DFT results

[MACE-MPA-0+D3(BJ) (machine-learned potential)] rhombohedral molybdenum disulphide (remark: without LO-TO splitting): highest Γ-point phonon frequency = 488 cm^-1; vs measured: MoS2 (P63/mmc): highest zone-centre phonon = 470 cm⁻¹ (300 K, infrared reflectivity)
[PET-OMat-S+D3(BJ) (machine-learned potential)] Al2SSe (space group P-6m2, No. 187): single-crystal elastic constant C44 = 9.33 GPa, ν_H = 0.254
[DFT (PBEsol)] N2S2SiV2 (space group P-6m2, No. 187), -2.4% equibiaxial strain in (0001): elastic strain energy = 22.88 meV atom⁻¹, half-trace of the in-plane stress tensor (compression negative) = -14.06 GPa
[MACE-MPA-0 (machine-learned potential)] Al6NbTi (space group C2/m, No. 12), +2% equibiaxial strain in (100): elastic strain energy = 11.93 meV atom⁻¹, half-trace of the in-plane stress tensor (compression negative) = 5.869 GPa
[MACE-MPA-0 (machine-learned potential)] L12 Pd3Ti (space group Pm-3m, No. 221), keeping the TiZn3 lattice: compression modulus = 190 GPa
[HSE06@PBE] chalcopyrite magnesium silicon phosphide (space group I-42d, No. 122), +3% equibiaxial strain in (001): calculated band gap = 1.78 eV; vs measured: unstrained MgSiP2 (chalcopyrite, I-42d): band gap = 2.34 eV (UV-vis-NIR transmittance)
[DFT-LDA] Al4Te2SeS, sheet (remark: doubtful: it includes the strain energy of another functional's geometry): formation enthalpy = -0.49 eV/atom
[GFN1-xTB (tight binding)] Ga4Al2P5As (space group Cm), +1% biaxial strain in the (001) plane: V/N = 22.5 Å³/atom